Simulation summary

Q: What does MACE-MPA-0 (machine-learned potential) give for Hf2ZrNi4Sb4 (space group I-42m)?
A: The volume is 20 Å³/atom.

Task: estimate the r2SCAN+D3(BJ) result for C12H10Cl2HgN2O4 (space group P-1).
Answer: volume 11 Å³/atom
Experiment gives it a volume of 11.63 Å³/atom (298 K, diffraction).

Task: estimate the BEEF-vdW result for Au2MnPd9 (space group P4/mmm).
Answer: volume 16 Å³/atom

Task: estimate the MACE-MPA-0 (machine-learned potential) result for BaGeS4Sr (space group P2_1/m).
Answer: volume 27 Å³/atom

Task: estimate the rev-vdW-DF2 result for rock-salt TaC (space group Fm-3m) (-2.4% biaxial strain in the (111) plane).
Answer: volume 11 Å³/atom
Experiment gives unstrained TaC (Fm-3m) a volume of 11.04 Å³/atom (diffraction).

Q: What does DFT-r2SCAN give for GaMg2N4Sb (space group Pmn2_1)?
A: The volume is 13 Å³/atom.

Q: What does r2SCAN+D3(BJ) give for Hf2TiSSe5 (space group P3m1) (+0.5% biaxial strain in the (0001) plane)?
A: The volume is 24 Å³/atom.

Task: estimate the PET-MAD-S 1.6+D3(BJ) (machine-learned potential) result for BiCuO8W2 (space group P1) (10 GPa).
Answer: volume 11 Å³/atom
Experimentally, BiCuO8W2 (P1) at ambient pressure has a volume of 13.12 Å³/atom (diffraction).

Task: estimate the MACE-MPA-0 (machine-learned potential) result for Ba2MnMoO6 (space group Fm-3m).
Answer: volume 14 Å³/atom
Experimentally, it has a volume of 13.62 Å³/atom (diffraction).

Q: What does DFT-PBEsol give for Sn4SSe2Te (space group P4mm)?
A: The volume is 27 Å³/atom.

Q: What does rev-vdW-DF2 give for Ge2Zn2SeTe3 (space group P3m1)?
A: The volume is 32 Å³/atom.

Q: What does SevenNet-0 (machine-learned potential) give for InCuSb (space group F-43m)?
A: The volume is 23 Å³/atom.

Task: estimate the CHGNet 0.3.0 (machine-learned potential) result for Ni3Ag2In (space group C2) (at 10 GPa).
Answer: volume 14 Å³/atom

Task: estimate the DFT-PBEsol result for CoGaMnTi (space group F-43m).
Answer: volume 12 Å³/atom

Q: What does DFT-r2SCAN give for NiGe2 (space group I4/mmm)?
A: The volume is 15 Å³/atom.

Task: estimate the MACE-MPA-0 (machine-learned potential) result for ScTiZr6 (space group P-6m2).
Answer: volume 22 Å³/atom